Mo1 Ni1 O6 Sr2 (space group Fm-3m, #225) was studied in LDA, where its calculated band gap equals 0.3 eV. As measured, Mo1 Ni1 O6 Sr2 (I4/m) has a band gap of 2.1 eV (nanostructure, optical absorption).
Within r²SCAN, BaHfF6 (space group Cmme) (remark: doubtful: two programs disagree under PBEsol) is found to have a calculated band gap of 8.1 eV.
Within HSE, Al1 O5 Ti2(001) surface (space group Cmcm, #63) (19.3 Å film) is found to have a calculated band gap of 0.0 eV.
Within HSE, Pt1 Zn3(100) surface (space group Pmmn, #59) (8.7 Å film) is found to have a calculated band gap of 0.0 eV.